Calculated properties

With RPA@r2SCAN, we obtain for fluorite-type PtAl2 a formation energy of -0.90 eV per atom. As measured, PtAl2 (Fm-3m) has a formation enthalpy of -252 kJ/mol (quoted from the de Boer and Pretorius compilations). Calculations on MgZnS2 (P3m1) (superlattice with a 2 + 2 repeat) with CHGNet 0.3.0 (machine-learned potential) yield a bulk modulus B of 58 GPa. Calculations on Mn2Cu5Ni5 (Pmc2_1) (superlattice with a 2 + 2 repeat) with PBEsol yield a formation energy of 0.06 eV per atom. With r2SCAN, we obtain for TiAlB4 (P6/mmm) (superlattice with a 1 + 1 repeat) an atomic volume of 8.5 Å3/atom. With r2SCAN, we obtain for MnFeNi4Ga2 (P4/mmm) a formation energy of -0.33 eV per atom. With r2SCAN, we obtain for CsNaZn2AsP (P4mm) (superlattice with a 1 + 1 repeat) a directional harmonic mean hole mass ⟨1/mh*⟩⁻¹ of 0.439 m_e. Calculations on CsRbH2Te2 (Pm) (superlattice with a 1 + 1 repeat) with r2SCAN yield a directional harmonic mean hole mass ⟨1/mh*⟩⁻¹ of 0.821 m_e. With r2SCAN, we obtain for FeCo2Ni2 (P4/n) (superlattice with a 2 + 2 repeat) a magnetization M of 1.55 μB/atom. With BLYP, we obtain for ScInNb2O8 (P2_1) (superlattice with a 2 + 2 repeat) (remark: doubtful: it includes the strain energy of another functional's geometry) a formation energy of -2.74 eV per atom. Calculations on ZrTiSe2S2 (P2_1/m) (superlattice with a 2 + 2 repeat) with HSE06+D3(BJ) yield an atomic volume of 20.9 Å3/atom. With PBEsol, we obtain for Ti2Fe4AlGa (P4/mmm) (superlattice with a 1 + 1 repeat) a calculated electronic band gap of 0.00 eV. With r2SCAN, we obtain for Ta2AsP (Imm2) (superlattice with a 1 + 1 repeat) a mean bond length at the As site for 6-fold coordination of 2.605 Å. With LDA, we obtain for MnPtNi6 (P4/mmm) (superlattice with a 1 + 1 repeat) an atomic volume of 10.8 Å3/atom. Calculations on TiIrRh (P2/c) (superlattice with a 2 + 2 repeat) with r2SCAN yield a mean bond length at the Ir site for 12-fold coordination of 2.731 Å and a mean bond length at the Rh site for 12-fold coordination of 2.730 Å. With PBEsol, we obtain for Hg2BiSbAs2 (Pc) (superlattice with a 2 + 2 repeat) a theoretical density of 9.067 g cm⁻³, a mean NN distance of 2.831 Å, a lattice constant a of 6.374 Å, a b of 7.901 Å, a unit cell dimension c of 6.859 Å and a conventional unit cell angle β of 110.8 °. Calculations on MoNi3 (P6_3/mmc) with PBEsol yield an atomic volume of 11.5 Å3/atom. When MoNi3 (Pmmn) is measured, the volume is 11.90 Å³/atom (diffraction). With PET-OMAD-S (machine-learned potential), we obtain for delta-AuSn a bulk modulus B of 85 GPa. With r2SCAN, we obtain for InBi (P2_1/m) (superlattice with a 4 + 4 repeat) a calculated electronic band gap of 0.00 eV. Calculations on Ni2AlSi2 (P-3m1) with SevenNet-l3i5 (machine-learned potential) yield an atomic volume of 12.7 Å3/atom. Calculations on GeGaBiSe (P3m1) with PBEsol+D3 (remark: doubtful: it includes the strain energy of another functional's geometry) yield a formation energy of -0.15 eV per atom. Calculations on YGe3 (Cmcm) with AM05 yield a density of states N(E) averaged over approximately EF ± 0.4 eV of 0.321 states/eV per atom. Calculations on LiSmSe2 (R-3m) with MVS yield a calculated electronic band gap of 0.00 eV. Calculations on Ti2Ge (I4/mcm) with MS2 (remark: doubtful: it includes the strain energy of another functional's geometry) yield a formation energy of -0.64 eV per atom. Calculations on NdCd (Pm-3m) with MVS yield a density of states N(E) averaged over approximately EF ± 0.4 eV of 2.760 states/eV per atom, a spin polarization P close to the Fermi level of 76.99 % and a largest atomic spin magnetic moment of 3.487 μB.